1. ScKO2 (#166), (11-20) facet, slab thickness = 6.4 Å: DFT-PBEsol theoretical Eg 2.87 eV
2. Au2Th (#191): DFT (LDA) theoretical Eg 0.00 eV
3. CdPb3S4 (#166), (11-20) facet, slab thickness = 4.1 Å: DFT-PBE theoretical Eg 2.02 eV
4. elpasolite AlNaK2F6, (110) facet, slab thickness = 5.7 Å: HSE06@PBE theoretical Eg 7.42 eV
5. orthorhombic SiP, isolated sheet, layer count 1: DFT (LDA) theoretical Eg 1.73 eV; vs experimental value: bulk SiP (Cmc21): band gap = 1.71 eV
6. ZrHf2S6 (#12), isolated sheet, 2-layer stack: HSE06@PBE theoretical Eg 2.00 eV
7. bronze-phase TiO2: AM05 theoretical Eg 2.78 eV; vs experimental value: band gap = 3.0 eV (TiO2 (B), n-type)
8. AlIn3AsSb3 (R3m): HSE03 theoretical Eg 0.57 eV
9. chalcopyrite InCuS2, (110) facet, slab thickness = 5.8 Å: hybrid DFT (HSE06) theoretical Eg 1.95 eV; vs experimental value: bulk InCuS2 (chalcopyrite, I-42d): band gap = 1.53 eV (300 K)
10. ordered Cd0.4Zn0.6S (#160), (11-20) facet, slab thickness = 4.0 Å: rev-vdW-DF2 theoretical Eg 2.38 eV
11. ordered Al0.5Ga0.5Sb (#115): DFT-PBEsol theoretical Eg 0.44 eV
12. Mn2B (#140): DFT (r2SCAN) (remark: doubtful) theoretical Eg 0.00 eV; vs experimental value: Mn2B (phase not stated): band gap = 0 eV (a metal, no gap)
13. HgCdBeSe3 (#156), (11-20) facet, slab thickness = 6.1 Å: hybrid DFT (HSE06) theoretical Eg 2.32 eV
14. baddeleyite (ZrO2): HSE06@PBE theoretical Eg 5.64 eV; vs experimental value: band gap = 5.3 eV
15. BiSbTe3 (#160), isolated sheet, layer count 1: HSE06@PBE theoretical Eg 1.23 eV
16. Mg2AsI (#156), (11-20) facet, slab thickness = 6.2 Å: HSE06@PBE theoretical Eg 1.49 eV
17. wurtzite AgBr, (11-20) facet, slab thickness = 13.1 Å: DFT (r2SCAN) theoretical Eg 1.93 eV; vs experimental value: bulk AgBr (Fm-3m): band gap = 2.81 eV (approximate)
18. PtNi3Al4 (P4/mmm), (110) surface, 6.1 Å film: r²SCAN+rVV10 theoretical Eg 0.00 eV
19. WGeSi, film, in (110) orientation,, ~9 Å thick, outermost Ge replaced by Sn: DFT (LDA) theoretical Eg 0.00 eV
20. HfSeS (#10): PBE+D3(BJ) theoretical Eg 0.39 eV
21. Li4S3O (#156): DFT-PBEsol theoretical Eg 0.46 eV
22. InGaAl2N4 (I-4), (100) surface, 4.6 Å film: HSEsol theoretical Eg 1.58 eV
23. KCl, film, in (110) orientation,, ~8 Å thick, outermost K replaced by Na: hybrid DFT (HSE06) theoretical Eg 4.60 eV
24. SnTiHf2S8 (#8): vdW-DF-cx theoretical Eg 0.25 eV